Computed values

According to r²SCAN, Ca4Ni3O10 in P21/c has a calculated band gap of 1.0 eV. According to r2SCAN+rVV10, Ga3AlSb4 in P-43m has a volume of 29 Å³ per atom. At the r²SCAN level, NbBBi in Cmcm shows a bulk modulus of 48 GPa. According to HSE, Ba2YNbO6 in Fm-3m has a volume of 15 Å³ per atom. Experimentally, it has a volume of 14.99 Å³/atom (diffraction). At the HSE level, Ti4TaNbO13 in P2/m shows a calculated band gap of 3.6 eV. According to r²SCAN, the (101) surface of In in I4/mmm has a surface energy of 0.3 J/m². When In (I4/mmm) is measured, the mean surface energy is 0.63 J/m² (generally measured just below melting point). According to r2SCAN+rVV10, Rb2Na2Bi2Si2O7(CO3)2 in C2 has a volume of 14 Å³ per atom. According to r2SCAN+D4, zirconium(II) fluoride (ZrF2) in P63/mmc has a barrier to sliding of 2.26 meV/Å² and a barrier to sliding, at the harder gap if there are two of 2.26 meV/Å². According to HSE, H4TeO5 in C2/c has an energy of formation of -0.9 eV per atom. According to r2SCAN+rVV10, CuHgCdTe3 in C2/m has a net moment of 0.0 μB per atom. According to r2SCAN+rVV10, Ca3Cd2As2Se2 in R-3m has a density of 4.85 g/cm³, an energy above competing phases of 12 meV/atom and a cohesive energy of 3.75 eV/atom. At the r²SCAN level, SrScSbS in P4/nmm shows a density of 4.50 g/cm³, an energy above competing phases of 57 meV/atom, a cohesive energy of 4.57 eV/atom and a states at Fermi level of 0.07 per eV per atom.